Simulation summary

Compound & Space group & Case & Functional & Result & experiment \\
\hline
Re2Pt2Se5Te3 & P3m1 & - & LDA & mean density of states in a window of roughly ±0.4 eV centred on E$_F$ 0.682 states/eV per atom; DOS spin polarization near E$_F$ 8.10 % & - \\
SnPb$_5$Se$_3$S$_3$ & P4/mmm, No. 123 & - & LDA & elastic stiffness coefficient c$_{44}$ 19.86 GPa; polycrystalline Poisson's ratio ν (Hill average) 0.265; aggregate compressional wave velocity V$_P$ 3.664 km s⁻¹; S-wave velocity of the polycrystalline material 2.071 km s⁻¹; Debye temperature derived from elastic moduli 232.8 K & - \\
TcOF$_4$ & C2/c, No. 15 & - & r²SCAN+rVV10 & V/N 13.3 Å3/atom & TcOF4 (P63/m): volume = 15.43 Å³/atom (diffraction) \\
europium diselenide & P4/nmm, No. 129 & - & OFR2 & magnetization M 2.11 μB per atom & EuSe2 (tetragonal, I4/mcm): saturation moment per atom = 2.333 μB (single crystal, in a saturating field, 2 K, isothermal magnetisation) \\
W$_2$CrTa$_3$C$_3$ & P3m1, No. 156 & - & r²SCAN & V/N 12.7 Å3/atom & - \\
Ta4Ga3Al & Pmm2 & - & PBEsol+SOC & mean density of states in a window of roughly ±0.2 eV centred on E$_F$ 0.222 states/eV per atom & - \\
fcc nickel & - & - & PBEsol & elastic stiffness coefficient c$_{12}$ 182.4 GPa; elastic stiffness coefficient c$_{44}$ 148.4 GPa; max. atomic spin moment m$_s$ 0.653 Bohr magnetons; polycrystalline Poisson's ratio ν (Hill average) 0.295; aggregate compressional wave velocity V$_P$ 6.276 km s⁻¹; S-wave velocity of the polycrystalline material 3.381 km s⁻¹ & C12 = 154.9 GPa (single crystal, 300 K), C44 = 123.5 GPa (fcc, single crystal, 300 K), ordered moment = 0.6 μB (fcc, for Ni, 0 K, neutron diffraction), Poisson's ratio = 0.306 (hard temper), longitudinal speed of sound = 5480 m/s, transverse speed of sound = 2.96 km/s (293 K, isotropic solid) \\
SnHf$_2$Se$_6$ & R-3, No. 148 & - & r²SCAN+D3(BJ) & enthalpy of formation -1.14 eV atom⁻¹ & - \\
AgCd2GaTe4 & I-42m & - & AK13 & hole conductivity effective mass (directional harmonic mean) 0.367 m_e & - \\
B$_6$As$_5$Sb & Cm, No. 8 & - & PBEsol & V/N 14.3 Å3/atom & - \\
Cr$_2$Ti$_3$ & R-3m, No. 166 & - & r²SCAN+rVV10 & mean density of states in a window of roughly ±0.2 eV centred on E$_F$ 0.775 states/eV per atom & - \\
Cd$_6$S$_2$Se$_3$Te & Pm, No. 6 & +0.8% [001] uniaxial strain & PET-MAD-S 1.6 (machine-learned potential) & V/N 28.7 Å3/atom & - \\